Stillinger-Weber (force field) predicts that Zn4SSe2Te [Cm, #8] has a lowest optical-branch frequency at the BZ center (negative for an imaginary mode) of 78.77 cm^-1. rigid-ion Morse (force field) gives rutile TiO2 [P4_2/mnm, #136] a lowest optical-branch frequency at the BZ center (negative for an imaginary mode) of 225.0 cm^-1. rev-vdW-DF2 gives InBN2 [P-6m2, #187] a lowest optical-branch frequency at the BZ center (negative for an imaginary mode) of -275.5 cm^-1. CHGNet 0.3.0 (machine-learned potential) predicts that Al2S3 [R-3] has a lowest optical-branch frequency at the BZ center (negative for an imaginary mode) of 69.67 cm^-1. PET-OMAD-S (machine-learned potential) predicts that W3CrO12 [R-3, #148] has a lowest optical-branch frequency at the BZ center (negative for an imaginary mode) of -383.2 cm^-1. MACE-MPA-0 (machine-learned potential) predicts that SnZn3O4 [P3m1, #156] has a lowest optical-branch frequency at the BZ center (negative for an imaginary mode) of 33.09 cm^-1. MACE-MPA-0 (machine-learned potential) gives In5BN3P3 [Cm, #8] a lowest optical-branch frequency at the BZ center (negative for an imaginary mode) of -553.9 cm^-1. In the lab, LiGaO2 (Pna21) shows an electronic permittivity of 3.05 (along a) and a refractive index of 1.7654 (at 589 nm, greatest principal value). DFT-PBEsol gives α-LiGaO2 [R-3m, #166] a lowest optical-branch frequency at the BZ center (negative for an imaginary mode) of 214.4 cm^-1, a one-third of the trace of the high-frequency dielectric tensor of 3.736, an orientationally averaged refractive index in the long-wavelength limit of 1.933 and an optical birefringence (extraordinary minus ordinary) of -0.156.